First-principles data

## Al₂GaIn₂N₅ in R3m, +2% [1-100] uniaxial strain, lateral dimensions fixed
DFT-LDA results
calculated minimum direct energy gap: 0.795 eV

## W₂Ta₅ in R-3m
r2SCAN+D3(BJ)-ATM results
electronic density of states near the Fermi level (within about 0.2 eV): 0.910 states/eV per atom

## MgGeZn₂O₄ in Pmm2
DFT (PBEsol) results
heat of formation: -1.59 eV per atom

## MoN₂F₄ in P-1, uniaxial [100] strain of +0.8%
HISS results
net magnetization: 0.29 μ_B/atom

## SnGaIO₆ in P312
SevenNet-l3i5 (machine-learned potential) results
heat of formation: -0.96 eV per atom

## CuBaF₄ in P4/mbm
WC results
remark: without LO-TO splitting
ω_max(Γ): 481 cm-1

## Al₄Ni₂ScCa in Amm2
r2SCAN meta-GGA results
heat of formation: -0.56 eV per atom

## MgNi2AuN in P4/mmm
r2SCAN meta-GGA results
remark: without LO-TO splitting
ω_max(Γ): 638 cm-1

## InZrHf in P4/nmm, under biaxial strain of -2.4% in the (110) plane
DFT (PBEsol) results
calculated E_g: 0.00 eV

## Al₄CuIr₂Ag in P4mm
DFT-LDA results
electronic density of states near the Fermi level (within about 0.2 eV): 0.266 states/eV per atom

## Mg2Ga in P-62m
TPSS results
electronic density of states near the Fermi level (within about 0.2 eV): 0.309 states/eV per atom

## CuFeHf₂ in Fm-3m
DFT (PBEsol) results
electronic density of states near the Fermi level (within about 0.2 eV): 0.707 states/eV per atom
average band velocity magnitude at E_F: 3.472 10⁵ m/s
near-E_F spin polarization: 15.39 %
Voigt–Reuss–Hill shear modulus: 51.54 GPa
polycrystalline Young's modulus (Hill): 139.6 GPa
C11: 217.2 GPa

## Al₆Pt₅Ru in C2/m
DFT (PBEsol) results
remark: doubtful: it relaxed to a cell whose proportions differ from the given one's by over 8%
volume: 14.1 A^3/atom

## Nb₃Ta₃C₄ in Amm2
r2SCAN+SOC results
heat of formation: -0.26 eV per atom

## In₄N₃As in Pmm2
r2SCAN meta-GGA results
volume: 18.2 A^3/atom

## zinc sulphide in R3m, under biaxial strain of +1.5% in the (0001) plane
DFT (PBEsol) results
strain-induced change in total energy: 4.178 meV per atom
average in-plane normal stress (+ tensile, − compressive): 2.280 GPa

## NiPtHf₂Ge₂ in P-4m2
DFT (PBEsol) results
volume: 17.6 A^3/atom

## Ti₆SeO₅ in P-62m, under biaxial strain of -2% in the (10-10) plane
DFT (PBEsol) results
strain-induced change in total energy: 12.32 meV per atom
average in-plane normal stress (+ tensile, − compressive): -9.640 GPa

## AlInN₂ in R3m
DD-RSH-CAM results
calculated minimum direct energy gap: 2.112 eV
measured: Al0.5In0.5N (alloy, wurtzite, P63mc): optical gap 2.56 eV (film, sputtered on sapphire, degenerate n-type 10^20-10^21 cm-3, Burstein-Moss shifted)

## monoclinic AgCNS
DFT (PBEsol) results
length of lattice vector a: 9.179 Å
lattice parameter b: 7.818 Å
c: 7.799 Å
ρ: 3.972 g/cm3
mean NN distance: 1.524 Å
∠(a, c) of the conventional cell: 97.36 degrees
measured: a = 8.792, b = 7.998, c = 8.207 Å (293 K, X-ray diffraction, on the paper's own axes), density 4 g/cm³

## Zn₂Pt₆Ca₃Sr in R3m
PET-MAD-S 1.6 (machine-learned potential) results
Voigt–Reuss–Hill shear modulus: 53.42 GPa
polycrystalline Young's modulus (Hill): 137.8 GPa
ω_max(Γ) of the simulation cell: 254.2 cm-1
mixing energy relative to Ca₂Pt₃Zn and Sr₂Pt₃Zn in the R-3m structure: 5.429 meV per atom
Poisson's ratio ν_H in the Hill approximation: 0.290
longitudinal wave velocity of the polycrystalline aggregate: 4.043 km/s

## TiSnPtSe6 in Cm
rVV10 results
volume: 23.9 A^3/atom

## MnFeO₃ in R-3
optPBE-vdW results
heat of formation: -1.72 eV per atom

## Ga₂AlPAs₂ in I-4m2
r2SCAN meta-GGA results
length of lattice vector a: 3.958 Å
c: 16.81 Å
ρ: 4.380 g/cm3
mean NN distance: 2.414 Å

## Sn₂CdBeSbAs₃ in Cm, under biaxial strain of -3.6% in the (001) plane
SevenNet-0 (machine-learned potential) results
strain-induced change in total energy: 11.84 meV per atom
average in-plane normal stress (+ tensile, − compressive): -1.945 GPa

## PbTi2O5 in Pmmn
DFT (PBEsol) results
lowest ω_opt(Γ) (< 0 if imaginary): 37.92 cm-1
orientationally averaged electronic relative permittivity ε_r,∞: 5.244
average lattice thermal conductivity at 300 K: 2.797 W/(m K)
average κ_L at 300 K (isotopically pure): 2.806 W/(m K)
long-wavelength index of refraction (isotropic average): 2.290

## full-Heusler SnCo₂Fe
r2SCAN meta-GGA results
net magnetization: 1.50 μ_B/atom
measured: SnCo2Fe (Fm-3m): saturation moment per atom 1.295 μB (film, 5 K, magnetometry)

## CuAg₂Mg in I4/mmm, under biaxial strain of +2.4% in the (110) plane
DFT (PBEsol) results
lowest ω_opt(Γ) (< 0 if imaginary): 84.90 cm-1

## AgPt₂Pd₂La in Imm2
HSE06 hybrid DFT results
volume: 18.4 A^3/atom

## Al₂LaBaGe₂ in P-3m1
PET-OMat-S (machine-learned potential) results
heat of formation: -0.58 eV per atom

## RhIrBaO₆ in P312, uniaxial [0001] strain of -1%
SevenNet-0 (machine-learned potential) results
strain-induced change in total energy: 0.288 meV per atom
uniaxial stress σ (positive in tension): -0.583 GPa

## r-boron nitride, at 1.5 GPa
GFN1-xTB (tight binding) results
remark: without LO-TO splitting
ω_max(Γ): 1262 cm-1
measured: BN (rhombohedral, ABC stacking, R3m) at ambient pressure: highest zone-centre phonon 1366 cm⁻¹ (powder, Raman spectroscopy)